Simulation summary

Within HSE03, a (11-20)-cut slab of AlBN2 (slab thickness ca. 7 Å, Miller indices {110} in the underlying cubic lattice, Sb substitution at the outermost Al positions) is found to have an ionization potential (IP) of 5.6 eV.
Experimentally, LaScO3 (Pnma) has a band gap of 6.0 eV (onset of optical conductivity). Within HSE03, lanthanum scandate (P3m1, #156) is found to have a calculated Eg of 4.9 eV.